Formula; Case; Theory; Remark; Top optical phonon [cm-1]; measured
otavite (cadmium(II) carbonate); under 4.5 GPa; DFT-r2SCAN; without LO-TO splitting; 1431; CdCO3 (R-3c) at ambient pressure: highest zone-centre phonon 1393 cm⁻¹ (powder, Raman at ambient conditions)